First-principles data

Compound	Space group	System	Theory	Remark	Result	experiment
CaCu2ZrSn2	R3m	(11-20) surface, 6.7 Å film	PBE	-	surface energy 1.21 J/m^2	-
monoclinic hafnium oxide	P2_1/c, no. 14	La_Hf defect, 1 in 8	PBEsol	-	a 5.229 angstrom; lattice constant b 5.239 angstrom; lattice constant c 5.337 angstrom; average bond length at the dopant site (7 nearest neighbors) 2.369 angstrom; ΔV/V (per-atom volumes) 4.975 %	-
Pt2SnSi	Pmn2_1, no. 31	-	PBEsol	-	formation enthalpy -0.63 eV atom⁻¹	-
GaAlN2	-	(11-20) film, about 8 Å thick, with In for the outermost Ga	HSE06@PBE	-	calculated Eg (direct) 2.424 eV	-
(11-20)-oriented CdZn2SeTe2 surface	P3m1, no. 156	4.3 Å film	PET-MAD-S 1.6 (machine-learned potential)	-	surface energy 0.23 J/m^2	-
HfVSe4	P21/c	-	r2SCAN	-	net magnetic moment μ 0.18 μB per atom	-
Bi3SbTe6	Cm, no. 8	freestanding sheet, 1 layer	LDA	doubtful: it includes the strain energy of another functional's geometry	formation enthalpy -0.12 eV atom⁻¹	-
Hf3TiO8	Fmm2, no. 42	Ta_Hf defect (8-fold site), 1 in 6	PBE	doubtful	total magnetic moment per cell 1 μB	-
(1 0 0)-oriented MoGeSi surface	Pnma, no. 62	6.2 Å film	PBEsol	-	surface energy 2.25 J/m^2	-
Ta3NbS8	Pmm2, no. 25	-	PBE+D3(BJ)	doubtful	electronic density of states near the Fermi level (within about 0.4 eV) 0.623 states/eV per atom	-
NbMo	Cmmm	(010) surface, 6.9 Å film	PET-OMAD-S (machine-learned potential)	-	surface energy 2.59 J/m^2	-
In3Al2P4Sb	Cm, no. 8	-	PBEsol	-	K0 67 GPa	-
(1 0 0)-oriented SnSi2 surface	I-4m2, no. 119	6.2 Å film, hydrogen-capped	HSE06@PBE	-	calculated Eg (direct) 1.627 eV	-
Na2PdC2	P-3m1, no. 164	-	r2SCAN	-	calculated Eg (direct) 1.063 eV	smallest direct gap = 2.09 eV (powder, diffuse reflectance)
(1 1 0)-oriented Ni3Zn2Ga surface	P4/mmm, no. 123	7.9 Å film	LDA	doubtful	electronic density of states near the Fermi level (within about 0.2 eV) 0.639 states/eV per atom	-
CsK3	P4/mmm, no. 123	-	PET-MAD-S 1.6 (machine-learned potential)	-	formation enthalpy 0.00 eV atom⁻¹	-